Simulation summary

SrPd4Pb2 (I4/mcm) by r2SCAN => theoretical density 10.31 g/cm3, energy relative to competing phases -6 meV/atom, cohesive energy 3.90 eV atom⁻¹, total DOS at the Fermi energy 0.43 per eV per atom
(301)-oriented In4PbBi4 surface (I4/m) by RPBE (remark: relaxed again to a volume 8% larger than its try's) => DFT-RPBE adsorption energy E_ads of H 0.34 eV, RPBE adsorption energy of OH 0.29 eV, difference in adsorption energy (H minus OH) calculated with the RPBE functional 0.05 eV
(10-11)-oriented Ti5Al2C3 MAX phase surface by r2SCAN => surface energy γ 2.31 J m-2
Ag2MgGeO4 (I-4) by HSE06 with spin-orbit coupling => calculated band gap E_g 1.93 eV
(11-20)-oriented Mo2Fe3Si surface (P6_3/mmc) by r2SCAN => surface energy γ 2.75 J m-2
ordered Mg0.25Cd0.75S (Pmn2_1) by DD-RSH-CAM with spin-orbit coupling => calculated band gap E_g 3.47 eV
Ba5Bi3O (Pnma) by r2SCAN => atomic volume 40.8 Å³ per atom
(102)-oriented Fe6CoSi surface (P4/mmm) by r2SCAN => surface energy γ 2.57 J m-2
SiTeS (P2_1/c) by HSE06 => calculated band gap E_g 2.70 eV
Ca3AlO (Pm-3m) by r2SCAN => formation energy per atom -1.40 eV atom⁻¹
padmaite (BiPdSe), (100) face by r2SCAN => molecular H2S adsorption energy (DFT, r2SCAN) -0.35 eV
ordered CuAlSe1.5S0.5 (C2), nickel in an interstitial position by the study of a defect in HSE06 (with r²SCAN's lattice and size correction) => donor ionisation energy E_C − E_D calculated with HSE06 1.39 eV, HSE06 depth of the defect's deepest level from the nearer band edge 1.12 eV
Y7RhZr8N16 (P-1) by PBEsol => largest site-resolved magnetic moment 1.30 μB, saturation magnetisation μ_0M_s 0.00 T, abs(P(E_F)) 0.00 %, lowest energy among non-FM spin configurations, referenced to FM -11 meV per magnetic atom
SnVO4 (Cmmm) by r²SCAN+U+rVV10 => compression modulus 239 GPa
Ba3Ta6Si4O26 (P-62m) by r2SCAN => formation energy per atom -3.23 eV atom⁻¹
Ti3MoGa2 (P-3m1), slab: large by RPBE => difference in adsorption energy (H minus OH) calculated with the RPBE functional 0.98 eV
NaAlTe3 (P2_1/c) by r²SCAN+rVV10 => formation energy per atom -0.59 eV atom⁻¹
LiHg2AlSe4 (I-4) by DD-RSH-CAM with spin-orbit coupling => offset of the lowest direct gap above the band gap calculated with DD-RSH-CAM 0.00 eV
Li2Pd13 (P-1) by r2SCAN => atomic volume 14.7 Å³ per atom
ordered Ga0.5Al1.5O3 (R-3), copper in an interstitial position by r2SCAN (remark: may include the filling of a band) => binding energy (BE) of one additional Cu atom -7.91 eV
(001)-oriented Y2Ge5 surface (Pmmn) by RPBE (remark: on the Y side of (001), next to Ge and Y) => activation barrier E_a for dissociating gaseous N2 on the surface, calculated with the RPBE functional 1.61 eV, RPBE activation energy for N2* dissociation 1.97 eV, N2 dissociation TS energy (RPBE) 1.613 eV, dissociative chemisorption energy of N2 with fragments on neighbouring sites at the RPBE level 0.28 eV
(310)-oriented MgAgAs-type ErPdSb surface by r2SCAN => surface energy γ 1.30 J m-2
MgTaO4 (P-1) by r²SCAN+rVV10 => calculated band gap E_g 3.42 eV
NiPdSi2 (Pmn2_1) by r2SCAN => formation energy per atom -0.44 eV atom⁻¹
(0001)-oriented rhombohedral LaOF surface (R-3m) by r2SCAN => surface energy γ 0.42 J m-2
CoSb3 (Im-3) by r2SCAN => magnetic moment per atom 0.00 μ_B/atom
beta-FeMoO4 (C2/m) by r²SCAN+U+rVV10 => calculated band gap E_g 1.72 eV
2H-SnS2 (P-3m1), interstitial N by the study of a defect in DD-RSH-CAM (with r²SCAN+rVV10's lattice and size correction) => DD-RSH-CAM donor transition level below the conduction band minimum 1.43 eV, E_A − E_VBM of the defect (DD-RSH-CAM) 1.78 eV, min(E_T − E_V, E_C − E_T) for the deepest defect level in DD-RSH-CAM 1.35 eV
AlTiN2 (R-3m) by LDA => magnetic moment per atom 0.00 μ_B/atom
(100)-oriented Ca4Pd4Si3 surface (C2/c) by RPBE => DFT-RPBE adsorption energy E_ads of H -0.56 eV, DFT-RPBE adsorption energy E_ads of S -2.273 eV, ΔE_H* − ΔE_S* (RPBE) 1.72 eV
weberite Ca2Sb2O7 by r2SCAN => atomic volume 12.7 Å³ per atom; vs expt.: Ca2Sb2O7 (Fd-3m): volume = 12.27 Å³/atom (diffraction)
RbCrSe2 (R3m) by HSE06 => calculated min. direct gap 2.17 eV